Simulation summary

Task: estimate the HSE06 hybrid DFT result for AgMgGaSe3 (C2221).
Answer: net spin moment 0.0 μ_B/atom

Task: estimate the r2SCAN meta-GGA result for tetragonal CaTi2SnO6 (No. 107).
Answer: heat of formation -2.9 eV/atom

Task: estimate the r2SCAN meta-GGA result for orthorhombic TiTaSi (No. 70).
Answer: volume 16 Å^3/atom

Q: What does r2SCAN+rVV10 give for the (101) surface plane of orthorhombic PbIBr (lead bromoiodide) (No. 62)?
A: The specific surface energy is 0.2 J m-2.

Q: What does DD-r2SCANH with spin-orbit coupling give for triclinic SrGe7P10 (No. 1)?
A: The bandgap difference (lowest direct − fundamental, DD-r2SCANH) is 0.24 eV.

Task: estimate the r2SCAN meta-GGA result for rhombohedral Hf8CN4 (No. 166).
Answer: volume 14 Å^3/atom

As measured, PtPb (P63/mmc) has a formation enthalpy of -69 kJ/mol (give or take 0.034, by direct synthesis calorimetry).
Task: estimate the r2SCAN meta-GGA result for NiAs-type PtPb.
Answer: heat of formation -0.3 eV/atom

Task: estimate the HSE06 hybrid DFT result for magnesite (magnesium carbonate).
Answer: theoretical energy gap 7.2 eV

Q: What does r2SCAN meta-GGA give for the (10-12) hexagonal YZnSn surface (No. 194)?
A: The WF is 4.1 eV.

Task: estimate the HSE06 hybrid DFT result for orthorhombic TlAgTe (No. 62).
Answer: theoretical energy gap 1.1 eV

Task: estimate the r2SCAN+rVV10 result for tetragonal AgGaSnSe4 (No. 82).
Answer: heat of formation -0.5 eV/atom

Q: What does HSE06 hybrid DFT give for CsKGeS3 (C2/m)?
A: The theoretical energy gap is 3.4 eV.

Q: What does the study of a defect (r2SCAN, along one configuration coordinate) give for Nb-site Ge in monoclinic calcium pyroniobate?
A: The FWHM of the defect emission band at room temperature is 0.75 eV and the total Huang-Rhys (HR) factor of the defect centre is 28.2.

Q: What does r2SCAN meta-GGA give for orthorhombic SrHo8Cu8Pb7 (No. 42) (remark: 4f moments left out; the magnetic order is undecided)?
A: The largest atom-resolved magnetic moment is 0.05 Bohr magnetons, the spontaneous magnetization is 0.02 T, the magnitude of the spin polarization at the Fermi level is 3 % and the E(lowest non-FM order) − E(FM) is 1 meV per magnetic atom.

Task: estimate the r2SCAN meta-GGA result for the (10-11) surface of Ag16PdTa15O48 (R-3).
Answer: specific surface energy 1.1 J m-2

Q: What does PBE0 give for monoclinic Ca3CdTi8F40 (No. 8)?
A: The theoretical energy gap is 7.3 eV.